Bi2Te3 in R-3m
functional: r2SCAN+rVV10
calculated band gap: 0.44 eV
measured: band gap = 0.13 eV (rhombohedral tetradymite, earlier experiments)

Pt3S2Se4 in P-3m1
functional: r2SCAN+rVV10
density of states within about 0.4 eV of the Fermi level: 0.190 states/eV per atom

Al in Fm-3m, (001) surface, 10.0 Å film
functional: GGA-PBEsol
work function: 4.35 eV
measured: work function = 4.41 eV (fcc, (001) face)

4H-Ge in P63/mmc, (10-10) face, slab thickness 10.4 Å, H-passivated
functional: r2SCAN+D3(BJ)
remark: doubtful: it includes the strain energy of another functional's geometry
surface energy relative to the bulk and H2 molecules: 0.414 J/m²

ordered Ga0.5Al0.5P in R3m, (11-20) face, 5.8 Å thin film
functional: GGA-PBEsol
ionization potential: 5.56 eV

Ru2Rh in Cmcm, (001) face, 8.5 Å thin film
functional: optB88-vdW
work function: 5.35 eV

SnGeSb4Te8 in Cm
functional: LDA
remark: doubtful: it includes the strain energy of another functional's geometry
formation energy: -0.08 eV/atom

ordered W0.5Mo0.5Se0.25S0.25Te1.5 in Pm
functional: HSE06@PBE
calculated band gap: 1.12 eV